DFT results

| compound | symmetry | theory | volume [Å^3/atom] | experiment |
|---|---|---|---|---|
| L12 ScPt3 | Pm-3m | AM05 | 15.4 | volume 15.50 Å³/atom (diffraction) |